Calculated properties

orthorhombic InAl3AsSb3 [Amm2] by PET-OMat-S (machine-learned potential) -> lowest zone-center optical phonon frequency (negative if imaginary) 42.90 1/cm
rhombohedral Zr3S2Se4 [R3], -1% strain applied along the [0001] axis by PET-OMat-S+D3(BJ) (machine-learned potential) (remark: without LO-TO splitting) -> maximum zone-center phonon frequency (no LO-TO splitting) 309 1/cm
rhombohedral InAl3Sb2As2 [R3m] by HSE06 -> electron effective mass m* 0.09 m_0
monoclinic Ga4B2N4AsP [Cm] by WC (remark: doubtful: it includes the strain energy of another functional's geometry) -> enthalpy of mixing ΔH_mix from the Imm2 end members Ga2BN2P and Ga2BN2As 1.347 meV/atom
monoclinic CsTaOBr2Cl2 [C2] by r²SCAN+D3(BJ)-ATM -> static dielectric constant κ 7.5
trigonal In5AlAs3Sb3 [P3m1] by PET-MAD-S 1.6 (machine-learned potential) -> V/N 30.7 A^3/atom
Ge3Bi2Se2Te4 [R3m] by LDA -> formation energy from the elements -0.11 eV atom⁻¹
hexagonal Sc2Se [P6_3mc], in the Sc2S lattice by r2SCAN -> ⟨dNN⟩ 2.618 Å, Se-site bond length averaged over the 6 nearest neighbours 2.619 Å
hexagonal Ag3Al5 [P-6m2] by r2SCAN -> ρ(300 K) 10.8 μΩ·cm
Li3SeF [Pm-3m] by PBEsol -> V/N 12.3 A^3/atom
rhombohedral In3Al2P3As2 [R3m], external pressure of 3 GPa by PBE0 -> lowest zone-center optical phonon frequency (negative if imaginary) 38.42 1/cm
tetragonal bismuth oxyselenide [I4/mmm] by PET-OMAD-S (machine-learned potential) -> Hill shear modulus 30.35 GPa, VRH Young's modulus 81.26 GPa, elastic constant C11 180.4 GPa, elastic constant C12 63.35 GPa, elastic constant C13 35.44 GPa, elastic constant C33 139.1 GPa; vs measured: Young's modulus = 59.9 GPa
antiperovskite Lu3AlC [Pm-3m] by LDA -> near-Fermi-level density of states (DOS, window half-width ≈ 0.2 eV) 0.256 states/eV per atom
cubic Pd2AgZn [Fm-3m], external pressure of 4 GPa by HISS -> calculated band gap 0.00 eV
CsKAsH [P3m1], on the lattice of CsKPH by MACE-MPA-0 (machine-learned potential) (remark: without LO-TO splitting) -> maximum zone-center phonon frequency (no LO-TO splitting) 1895 1/cm
Ti2AuB2 [Cmmm] by PBEsol -> formation energy from the elements -0.82 eV atom⁻¹
zinc-blende cadmium(II) telluride, biaxially strained by -2% in the (111) plane by CHGNet 0.3.0+D3(BJ) (machine-learned potential) -> V/N 34.5 A^3/atom; vs measured: unstrained CdTe (F-43m): volume = 34.01 Å³/atom (diffraction)
tetragonal MgCuTeF [P4/nmm] by HSE06 -> B0 70 GPa
orthorhombic HfSnO4 [Cmmm] by LDA (remark: doubtful: it includes the strain energy of another functional's geometry) -> formation energy from the elements -2.92 eV atom⁻¹
orthorhombic SiGe [Fmmm], biaxially strained by -0.5% in the (001) plane by r2SCAN -> a 3.896 Å, b-axis length 9.449 Å, c-axis length 9.742 Å, D_calc 3.731 g cm⁻³, ⟨dNN⟩ 2.383 Å, shortest Si–X distance (X in the first shell) 2.345 Å
triclinic SiAsS [P-1], uniaxial [100] strain of +2.4%, laterally clamped by DD-r²SCANH -> calculated lowest direct bandgap 2.967 eV
tetragonal Li4GaBr5 [I4/m] by HSE06 -> D_calc 3.558 g cm⁻³, ⟨dNN⟩ 2.691 Å, a 8.925 Å, c-axis length 5.825 Å, Li-site bond length averaged over the 6 nearest neighbours 2.821 Å
trigonal CoCu2In2 [P3m1], external pressure of 4 GPa by MVS -> near-Fermi-level density of states (DOS, window half-width ≈ 0.2 eV) 0.681 states/eV per atom
GeSSe [I212121] by r2SCAN -> electron effective mass m* 0.69 m_0
tetragonal V2AgCu [P4mm] by MS2 -> near-Fermi-level density of states (DOS, window half-width ≈ 0.2 eV) 1.010 states/eV per atom, Fermi velocity averaged over the Fermi surface 2.714 10⁵ m/s
trigonal HfTi3Si2C6 [P3m1], biaxially strained by +1.5% in the (0001) plane by PBEsol -> lowest zone-center optical phonon frequency (negative if imaginary) 43.01 1/cm
tetragonal FePt3 [P4/mmm] by HSE06 -> calculated band gap 0.00 eV
orthorhombic CsBi2F7 [Cmmm], +1.5% strain applied along the [001] axis by PET-MAD-S 1.6 (machine-learned potential) -> lowest zone-center optical phonon frequency (negative if imaginary) -51.11 1/cm
AuIn [P63/mmc] by LDA -> formation energy from the elements -0.25 eV atom⁻¹; vs measured: AuIn (phase not stated): formation enthalpy = -10.8 kcal/mol (298.15 K)
tetragonal NbV2Pd3 [P4/mmm] by PBEsol -> B0 218 GPa
tetragonal Na2Mg2PBi [P4mm] by PET-MAD-S 1.6 (machine-learned potential) -> V/N 24.9 A^3/atom
tetragonal MoRu4Al3 [P4/mmm] by LDA -> near-Fermi-level density of states (DOS, window half-width ≈ 0.2 eV) 0.429 states/eV per atom